First-principles data

[r2SCAN] TbSnTe (space group P4/nmm, no. 129): shear modulus μ = 35 GPa, Young's modulus E = 88 GPa
[r2SCAN+U] GaCrO3 (space group C2/c, no. 15): average volume per atom = 11 A^3/atom
[revTPSS] Nb5Ga3 (space group I4/mcm, no. 140): ΔH_f = -0.4 eV/atom; vs measured: formation enthalpy -212 kJ/mol (powder, high-temperature direct synthesis calorimetry)
[r2SCAN] Ti4CN3 (space group R-3m, no. 166): ρ_ph(300 K) along the best-conducting direction (r2SCAN, SOC-corrected where applicable) = 17.25 μΩ·cm
[r2SCAN] Ca2FeO3Cl (space group P4/nmm): B_0 = 66 GPa
[r2SCAN+rVV10] Cr3RhN (space group Pm-3m): maximum local magnetic moment = 2.28 μ_B, magnetization = 0.00 T, Fermi-level spin polarization magnitude = 0.00 %, energetic preference for ferromagnetism over the lowest-lying alternative ordering = -308 meV per magnetic atom
[linear response in r2SCAN] Pb2La4I3 (space group P-3m1, no. 164): EPC constant λ calculated with r2SCAN = 0.28
[r2SCAN+rVV10] Pd2RhTe2 (space group Ibam, no. 72): average volume per atom = 19 A^3/atom